| formula | space group | case | theory | remark | result | measured |
|---|---|---|---|---|---|---|
| CuAu-I GaAlAs2 | - | - | HSE06+D3 | - | calculated band gap 1.96 eV | - |
| chalcopyrite AgAlS2 | I-42d | - | evGW0 | - | calculated band gap 3.67 eV | band gap = 3.13 eV (chalcopyrite) |
| CuMnTe4O10 | P42/nbc | - | r2SCAN+U | - | shear modulus G 29 GPa; modulus of elasticity 75 GPa | - |
| Zr2AsTe2 | R-3m | (0001) surface | vdW-DF3-opt2 | - | surface energy σ 0.21 J/m^2 | - |
| CrSiTe3 | R-3 | - | r2SCAN | the magnetic order is undecided | highest magnetic moment on any atom 3.22 Bohr magnetons; magnetic polarization J 0.24 T; energy of the lowest non-ferromagnetic order relative to the ferromagnetic state 1 meV per magnetic atom | ordered moment = 2.86 μB (layered rhombohedral, single crystal, for Cr, 2 K, dc magnetization), saturation moment per atom = 0.56 μB (single crystal, 2 K, vibrating sample magnetometry) |
| PmAg2Cd | Fm-3m | - | r2SCAN | - | bulk modulus B_0 76 GPa | - |
| Pb3ZrTi2O9 | Pmm2 | - | r2SCAN+U | - | first-stage gravimetric O2 release capacity 1.7 % | - |
| BaSnS3 | Pnma | - | r2SCAN+rVV10 | - | closest approach in energy of the next band to the lowest conduction band in the vicinity of the CBM 0.00 eV; electron effective mass in the lightest direction 0.35 m0; electron effective mass in the heaviest direction 1.89 m0; energy separation between the CBM and the opposite-spin conduction band edge 0.00 eV; vertical energy gap from the conduction band edge to the next band up 0.11 eV; smallest energy separation to the next band among states near the valence band maximum 0.00 eV | - |
| Si24TeSe47 | P1 | - | HSE06 | - | calculated band gap 2.33 eV | - |
| Sc4Ti3O12 | P-1 | C_i center | the study of a defect in HSE06 (with r2SCAN's lattice and size correction) | - | HSE06 donor ionization energy 0.78 eV; deepest defect energy level above the VBM or below the CBM, whichever is closer (DFT-HSE06) 1.37 eV | - |
| MgB4 | Pnma | - | r2SCAN+rVV10 | - | average volume per atom 8.8 Å³ per atom | volume = 9.04 Å³/atom (diffraction) |
| Ag8Zn2Ga | C2/m | (112) surface plane | r2SCAN | - | surface energy σ 0.91 J/m^2 | - |
| KMgAs | P4/nmm | - | derived from HSE06, and from the study of doping limits (r2SCAN+rVV10, against HSE06's band edges) | - | doping-limit window width 3.00 eV | - |
| Sr16LuRh7Ta8O48 | I4/m | (001) surface plane | r2SCAN | - | surface energy σ 1.36 J/m^2 | - |
| Y2Mo3O12 | Pba2 | - | r2SCAN+U | - | average volume per atom 16.7 Å³ per atom | volume = 16.54 Å³/atom (293 K, diffraction) |
| Ca2Al3Ge | Cm | - | r2SCAN | - | average volume per atom 22.0 Å³ per atom | - |
| Ca12RuV7O32 | P1 | - | r2SCAN | - | mass density 3.64 g cm⁻³; formation energy with respect to competing phases 14 meV/atom; cohesive energy E_c 5.93 eV per atom | - |
| Hg2CdSeS2 | Cmc21 | - | r2SCAN+rVV10 | - | E_f -0.39 eV per atom | - |
| BaPtSi3 | I4mm | - | r2SCAN | - | mass density 7.01 g cm⁻³; formation energy with respect to competing phases 16 meV/atom; cohesive energy E_c 4.98 eV per atom; electronic density of states at the Fermi level N(E_F) 0.33 per eV per atom | - |
| Tl2ZnSiTe4 | I-42m | (110) surface plane | r2SCAN+rVV10 | - | ionization potential (IP) 4.56 eV | - |
| Mg2Zr3O8 | C2/m | - | r2SCAN | - | r2SCAN-calculated ε_inf 3.77 | - |
| CoNiGa2 | P4/mmm | (102) surface plane | RPBE | - | hydrogen adsorption energy calculated with the RPBE functional -0.16 eV | - |
| LaRuGeH | P4/nmm | - | r2SCAN | - | mass density 7.51 g cm⁻³; formation energy with respect to competing phases -20 meV/atom; cohesive energy E_c 4.87 eV per atom; electronic density of states at the Fermi level N(E_F) 0.28 per eV per atom | - |
| Zn2SiO4 | I-42d | F_i center | the study of a defect (r2SCAN, against HSE06's band edges, with one trapped carrier's self-interaction removed) | - | defect formation energy at mid-gap under the most favorable growth conditions 1.58 eV; energy to form the interstitial from its elemental reservoir at a mid-gap Fermi level -1.19 eV | - |
| Cu4Ge | I4/m | - | OFR2 | - | mass density 9.06 g cm⁻³; electronic density of states at the Fermi level N(E_F) 0.26 per eV per atom | - |
| monoclinic DyNbO4 | - | - | r2SCAN | 4f moments left out | magnetization M 0.00 μB per atom | - |
| perovskite CaNbO3 | - | (111) surface plane | r2SCAN+rVV10 | - | surface energy σ 1.70 J/m^2 | - |
| spinel ZnRh2O4 | - | - | r2SCAN | - | mass density 7.20 g cm⁻³; cohesive energy E_c 4.53 eV per atom | - |
| In2Ti2O7 | C2/m | - | r2SCAN | - | bulk modulus B_0 142 GPa | - |
| RbInMo6Se6 | P-6 | (12-30) surface plane | r2SCAN | perhaps lowered by a distortion | surface energy σ 0.19 J/m^2 | - |
| PtSi2 | Pnnm | (101) surface plane | r2SCAN | - | surface energy σ 0.91 J/m^2 | - |
| inverse perovskite Ti3InC | - | (111) surface plane | r2SCAN | - | surface energy σ 2.42 J/m^2 | - |